Calculated properties

CdZn₂Se₃ [Cmc2₁] was studied in G₀W₀@r2SCAN (with r2SCAN's spin-orbit coupling added), where its calculated smallest direct gap from G0W0 with spin-orbit coupling equals 2.27 eV and its calculated minimum direct gap minus fundamental gap from G0W0 with spin-orbit coupling equals 0.00 eV.
CsTlOF₂ [C2/m] was studied in HSE06, where its E_f equals -1.78 eV/atom.
Within r²SCAN, KCuMn₃Se₄ [Cmme] is found to have a max. atomic moment of 4.07 μB, a spontaneous magnetization of 0.00 T and an energy of the lowest non-ferromagnetic order relative to the ferromagnetic state of -350 meV per magnetic atom.
Within r²SCAN, Pt(BF4)F [P4/n] is found to have a cell volume per atom of 12.9 Å^3/atom.
Within PBE, TiIrGa [P6₃/mmc] is found to have a density of 11.44 g/cm3, a ΔE vs. competing phases of -42 meV per atom, a cohesive energy Ec of 5.76 eV/atom and a N(EF) of 0.57 per eV per atom.
Within HSEsol, Li2CdAl2Te5 [Cm] is found to have a calculated smallest direct gap of 2.04 eV, a density of 4.53 g/cm3 and a ΔE vs. competing phases of 21 meV per atom.
Sc₂PtSn [P2₁/m] (pH: 7) was studied in a Pourbaix diagram (r2SCAN, with tabulated energies of ions and oxides), where its ΔG_pbx (pH 7, 1.23 V) equals 5.32 eV/atom, its atomic fraction lost to dissolution or gas evolution at pH 7 and 1.23 V (excluding O and H) equals 0.0 % and its PBR based on oxygen-containing solid products (pH 7, 1.23 V) equals 1.5.
Within the learned potential PET-OMATPES, at its own relaxed structure and not DFT's, Be₂CrF₇ [P1̄] is found to have a volume V after geometry optimisation with a machine-learned force field of 15.40 Å^3/atom, a formation energy from a machine learning potential at its own optimized geometries of -3.326 eV/atom and a MLIP energy above competing phases (MLIP-relaxed structures) of 32 meV per atom.
Within PBE, LiZrSi [Pnma] is found to have an E_f of -0.54 eV/atom.
KMgP [P4̄3m] was studied in HSEsol, where its calculated smallest direct gap equals 2.02 eV, its density equals 2.07 g/cm3 and its ΔE vs. competing phases equals 227 meV per atom.
Within r²SCAN, PbBiO₂I [P2₁/m] is found to have a calculated electronic band gap of 2.95 eV. Measurements on PbBiO2I (tetragonal, I4/mmm) find a band gap of 1.92 eV (powder, UV-Vis diffuse reflectance).
Mn₂Co₃NiGe₂ [I4̄2d] (transition: Curie) was studied in PBE linear response, Monte Carlo, where its linear-response Curie temperature TC equals 887 K.
ScCo4Cu [F-43m] was studied in r²SCAN, where its calculated electronic band gap equals 0.00 eV.
Na₄FeO₅ [P1̄] was studied in r2SCAN+U, where its density equals 3.14 g/cm3.
Li₃ZnH₅ [I4/mcm] was studied in r²SCAN, where its cell volume per atom equals 9.1 Å^3/atom.
PtC₂O₂Cl₂ [P1̄] was studied in r2SCAN+D4, where its magnetization M equals 0.00 μ_B/atom.